vdW-DF2 gives CsSbTe2 (space group R3m) a bulk modulus of 23 GPa.
revTPSS gives Be4CsSb3 (space group P4/mmm) a volume of 23 Å³/atom.
MACE-MPA-0 (machine-learned potential) predicts that Fe3Ge (space group Fm-3m) (uniaxial strain ε = +0.5% along [111]) has a volume of 12 Å³/atom. Experiment gives unstrained Fe3Ge (P63/mmc) a volume of 12.21 Å³/atom (diffraction).
r2SCAN predicts that Au2LaSbAs (space group P4/nmm) has a density of states within about 0.2 eV of the Fermi level of 0.318 states/eV per atom.
rev-vdW-DF2 gives silver tricyanomethanide (space group Ima2) ((010) biaxial strain, ε = +0.8%) a hole mass (harmonic mean over directions) of 3.341 m_e, an energy relative to the unstrained cell of 0.438 meV/atom and a mean in-plane stress, positive in tension of 0.616 GPa.
PET-OMat-S (machine-learned potential) predicts that Co4Pt4Fe (space group I4/mmm) has a volume of 13 Å³/atom.
HSE06 predicts that Ti3TaSi4C8 (space group R3m) has a volume of 12 Å³/atom.
PBEsol predicts that InAu3Mn (space group P21/m) has a volume of 17 Å³/atom.
r2SCAN+D3(BJ) gives C18H4Cl4As4S4 (space group P-1) (uniaxial strain ε = -1.5% along [001]) a volume of 16 Å³/atom.
HSE06 gives BeCd6Se7 (space group R3) a calculated smallest direct gap of 1.802 eV and a hole mass (harmonic mean over directions) of 0.297 m_e.
HSE06+D3(BJ) predicts that Al2CuGeO6 (space group P-3m1) has a calculated band gap of 0.0 eV.
BLYP predicts that VHf2Si2 (space group P4/mbm) has a density of states within about 0.2 eV of the Fermi level of 0.556 states/eV per atom.
r2SCAN gives Au6PdMg (space group I4/mmm) ((001) biaxial strain, ε = -2.4%) (remark: doubtful) an energy relative to the unstrained cell of 6.378 meV/atom.
LDA predicts that Al2B6N5P3 (space group P3m1) (remark: doubtful: the gap is so narrow that the bands may be inverted) has a mean electron effective mass of 0.67 m_e.
PBEsol gives Mo2V7 (space group C2/m) ((100) biaxial strain, ε = +1.5%) a volume of 14 Å³/atom.
HISS predicts that C6H4N2O4 (space group P21/c) (at a pressure of 3 GPa) has a calculated smallest direct gap of 3.521 eV.
r2SCAN+SOC gives CrSn2 (space group P6222) (+1.5% biaxial strain in the (0001) plane, other dimensions held) a density of states within about 0.2 eV of the Fermi level of 0.645 states/eV per atom, a largest spin moment on one atom of 3.528 μB and a largest orbital moment on one atom, in size of 0.017 μB.
PBEsol gives Os4Si3Ge3 (space group C222) a volume of 15 Å³/atom.
SevenNet-l3i5 (machine-learned potential) gives SnCu3 (space group P63/mmc) a volume of 14 Å³/atom. Experimentally, SnCu3 (Cmcm) has a volume of 14.28 Å³/atom (293 K, diffraction).
r2SCAN predicts that PtAgF6 (space group R-3) (+3% uniaxial strain along [1-100], other dimensions held) has a mean distance to the nearest neighbour of 1.977 Å, a shortest distance from F to its first shell of neighbours of 1.936 Å and a longest distance from F to its first shell of neighbours of 1.936 Å.
PBEsol predicts that WTiSn2Se8 (space group C2/m) has a formation energy of -0.5 eV/atom.
MACE-MPA-0 (machine-learned potential) predicts that InAu6O8 (space group Fm-3m) has a shear modulus (Hill average) of 10.73 GPa, a Young's modulus (Hill average) of 31.15 GPa, an elastic constant C11 of 121.1 GPa, an elastic constant C12 of 99.80 GPa, an elastic constant C44 of 10.78 GPa and a Poisson's ratio (Hill average) of 0.451.
LDA gives Ni5SnS2 (space group I4/mmm) (on the lattice of Ni5GeS2) a calculated band gap of 0.0 eV.
LDA gives AuPd3Ta4 (space group Pm) ((100) biaxial strain, ε = -0.5%) a density of states within about 0.2 eV of the Fermi level of 0.728 states/eV per atom.